When C8H10N4O2 (space group P21/c) is calculated with HSE06, the calculated energy gap is 3.43 eV. We ran HSE06 on Ba2SrWO6 (space group C2/m) and found that its calculated energy gap is 4.32 eV. When Mg2Nb2VO8 (space group C2/c) is calculated with r2SCAN+U, the calculated energy gap is 1.22 eV. When BaLuCo4O7 (space group Cc) is calculated with HSE06, the calculated energy gap is 2.03 eV. We ran HSE06 on K3CrRh2Se6 (space group C2/m) and found that its calculated energy gap is 1.93 eV. We ran HSE06 on C3H11NO7P2Zn (space group P-1) and found that its calculated energy gap is 6.96 eV. We ran r2SCAN+rVV10 on Ba3CeInS6 (space group R-3c) and found that its calculated energy gap is 1.02 eV. We ran r2SCAN on La2Pt4AgGa3 (space group P-4m2) and found that its calculated energy gap is 0.00 eV. When RbGaZrCl6 (space group P-31c) is calculated with HSE06, the calculated energy gap is 3.63 eV. When Na6ICl5 (space group C2/m) is calculated with HSE06, the calculated energy gap is 5.55 eV. When Ta2NiB2 (space group P4/mbm) is calculated with r2SCAN, the calculated energy gap is 0.00 eV. When LiLa2VO6 (space group P-1) is calculated with HSE06, the calculated energy gap is 4.47 eV. When rutile MgF2 (space group P4_2/mnm) is calculated with GW (G0W0 from r2SCAN), the calculated energy gap is 12.57 eV. Experimentally, MgF2 (P42/mnm) has a band gap of 12.4 eV (reflectance). We ran HSE06 on RbYMo2O8 (space group P-3m1) and found that its calculated energy gap is 5.55 eV. When K2TeS3 (space group P2_1/c) is calculated with HSE06, the calculated energy gap is 3.24 eV. When BaMg2Se3 (space group Immm) is calculated with GW (G0W0 from r2SCAN), the calculated energy gap is 3.23 eV. We ran HSE06 on AlTi4Se4S4 (space group F-43m) and found that its calculated energy gap is 1.09 eV. When Y4Ta2Ge3C3 (space group C2/c) is calculated with r2SCAN, the calculated energy gap is 0.00 eV. When Ca3Ge5 (space group P-62m) is calculated with r2SCAN, the calculated energy gap is 0.00 eV. We ran r2SCAN+rVV10 on C14H32N6 (space group P-1) and found that its calculated energy gap is 4.13 eV. When Nb14RuPd (space group Cmmm) is calculated with r2SCAN, the calculated energy gap is 0.00 eV. When Fr2VAs2 (space group Ibam) is calculated with HSE06, the calculated energy gap is 0.87 eV. When FeIn2SbO7 (space group Imma) is calculated with HSE06, the calculated energy gap is 1.96 eV. We ran r2SCAN on TiNb4In (space group Cmmm) and found that its calculated energy gap is 0.00 eV.